We ran PBEsol on PbSnTe2 in R3m (+1.2% uniaxial strain along [1-100]) and found that its lowest optical phonon at the zone centre (negative if imaginary) is 51.93 cm⁻¹.

We ran PBEsol on LiMgH₃ (lithium magnesium hydride) in R3c (applied [112̄0]–[11̄00] shear of +1.5%) and found that its lowest optical phonon at the zone centre (negative if imaginary) is 199.0 cm⁻¹, its mean electronic relative permittivity is 4.184 and its long-wavelength refractive index (mean over directions) is 2.046.

When As₂BrClSr₄ in P2/m (under biaxial strain of -1% in the (100) plane) is calculated with r2SCAN, the longest distance from Cl to its first shell of neighbours is 3.306 Å and the strain normal to the (100) plane is 0.853 %.

We ran PBE0-1/3 on In4Al2NSbAs4 in Pm (+1.5% uniaxial strain along [100], other dimensions held) and found that its theoretical band gap is 0.79 eV.

We ran LDA (VWN) on CsPbGaCl₆ (cesium lead gallium chloride) in P312 and found that its theoretical band gap is 3.19 eV.

We ran SevenNet-0 (machine-learned potential) on cobalt distannide (CoSn₂) in I4/mcm and found that its volume is 18.6 Å³/atom. Experiment gives it a volume of 18.42 Å³/atom (diffraction).

When Br₂CdCl₄RbSb in C2 is calculated with PBEsol, the formation energy is -1.21 eV/atom.

When SrGaN (strontium gallium nitride) in P4/nmm is calculated with MACE-MPA-0 (machine-learned potential) (remark: without LO-TO splitting), the highest zone-center phonon is 617 cm-1.

We ran r2SCAN on HfS₇SeSn₃ in R3m and found that its formation energy is -0.78 eV/atom.

We ran SG4 on SrCaN₁₂ (strontium calcium nitride) in F222 and found that its energy of mixing from SrN6 and CaN6 in the Fddd structure is 1.925 meV/atom.

We ran WC on TiNbMoZn intermetallic in P4mm (-2% uniaxial strain parallel to [001]) and found that its theoretical band gap is 0.00 eV.

We ran WC on K4IClBr2 in I-4 and found that its electron effective mass is 0.49 m_e.

When CoCu₂ intermetallic in C2/m (lattice parameters set to IrCu₂ values) is calculated with PET-OMat-S (machine-learned potential) (remark: without LO-TO splitting), the highest zone-center phonon is 223 cm-1.

We ran r2SCAN on AlGaHgSSeTe₂ in P1 and found that its hole mass (harmonic mean over directions) is 0.326 m_e, its highest zone-centre vibration of the computed cell is 416.3 cm⁻¹ and its energy of mixing from HgGaAlS3Se and HgGaAlTe3Se in the P1 structure is 12.47 meV/atom.

When Pd₂AuCu₂ intermetallic in C2/m is calculated with BEEF-vdW, the density of states within about 0.4 eV of the Fermi level is 0.419 states/eV per atom.

We ran LDA on CsPbBiF₆ (cesium lead bismuth fluoride) in P312 and found that its volume is 22.4 Å³/atom.